## SrMgAg (space group No. 139)
r2SCAN meta-GGA results
volume: 28.6 Å³ per atom

## Sr2MnO2Cl2 (space group I4/mmm), -1.6% uniaxial strain along [001]
r2SCAN meta-GGA results
volume: 18.4 Å³ per atom

## WCrB$_2$ (space group No. 38)
HISS results
volume: 9.1 Å³ per atom

## MgTe (space group No. 225), under 0.5 GPa pressure
SCAN results
volume: 26.0 Å³ per atom
experiment: MgTe (P63mc) at ambient pressure: volume 32.42 Å³/atom (diffraction)

## CdGeAs$_2$ (space group No. 115)
PET-OMAD-S (machine-learned potential) results
volume: 25.2 Å³ per atom

## BiGa2Al3As6 (space group P3m1)
HSE06 hybrid DFT results
volume: 24.7 Å³ per atom

## Si$_5$GeSn$_4$ (space group No. 119), under 4 GPa pressure
PBEsol+D3(BJ) results
volume: 24.1 Å³ per atom

## Al5P2As2Sb (space group I-4m2)
r2SCAN meta-GGA results
volume: 23.1 Å³ per atom

## BaMg$_2$O$_3$ (space group No. 71), +0.8% biaxial strain parallel to (100)
GGA-PBEsol results
volume: 13.2 Å³ per atom

## CdTiTeO$_6$ (space group No. 149)
PET-OMAD-S+D3(BJ) (machine-learned potential) results
volume: 12.3 Å³ per atom

## MgZn4STe4 (space group I-4)
MACE-MPA-0 (machine-learned potential) results
volume: 28.5 Å³ per atom

## LaOF (space group No. 129)
HSE06 hybrid DFT results
volume: 14.2 Å³ per atom
experiment: volume 16.32 Å³/atom (diffraction)

## RhPt$_5$ (space group No. 12)
r²SCAN+SOC results
volume: 15.0 Å³ per atom

## GaAl$_3$Sb$_3$As (space group No. 25), +0.75% biaxial strain parallel to (100)
PBE0-1/3 results
volume: 27.6 Å³ per atom

## Ga$_3$AlSbP$_3$ (space group No. 6)
GGA-PBEsol results
volume: 22.1 Å³ per atom

## SrCaLa2Au (space group P4/mmm)
MACE-MPA-0 (machine-learned potential) results
volume: 41.5 Å³ per atom